Calculated properties

* InP (P63mc), on the lattice of InAs: HSE03 calculated band gap 0.65 eV; vs expt.: InP (P63mc): band gap = 1.42 eV (nanostructure, 300 K, photoluminescence)
* In6NAs5 (P3m1): MACE-MPA-0 (machine-learned potential) energy of formation -0.09 eV/atom
* epsilon-Ti2N, +0.5% (001) biaxial strain: PBE lattice constant a 4.979 Å, lattice constant c 3.028 Å, density 4.855 g/cm³, mean distance to the nearest neighbour 2.081 Å, shortest distance from Ti to its first shell of neighbours 2.081 Å, longest distance from Ti to its first shell of neighbours 2.092 Å; vs expt.: unstrained Ti2N (P42/mnm): density = 4.91 g/cm³ (X-ray density); unstrained Ti2N (β, TiO2 type, P42/mnm): a = 4.946, c = 3.03 Å
* Sn6C5Ge (P3m1): LDA density of states within about 0.4 eV of the Fermi level 0.132 states/eV per atom
* NiPt (Pm-3m): PBE density of states within about 0.2 eV of the Fermi level 1.676 states/eV per atom, mean Fermi velocity 3.225 10⁵ m/s
* SnMoS4 (P3m1): LDA density of states within about 0.2 eV of the Fermi level 0.224 states/eV per atom
* CaTiB4C4 (P4/m), -2% (001) biaxial strain: LDA calculated band gap 0.00 eV
* CaHfAg7Hg3 (Pm): PBEsol calculated band gap 0.00 eV
* TaWS3Se, nanosheet, uniaxially strained in-plane by -2%, normal to a shortest lattice vector: RPBE density of states within about 0.2 eV of the Fermi level 0.500 states/eV per atom
* VTaO4 (Pnc2): PBEsol volume 10.7 Å³/atom
* La2Co3 (Cmce), +1% (001) biaxial strain: PET-OMat-S (machine-learned potential) energy relative to the unstrained cell 0.508 meV/atom, mean in-plane stress, positive in tension 0.414 GPa
* TaTe2, sheet: r²SCAN density of states within about 0.2 eV of the Fermi level 0.881 states/eV per atom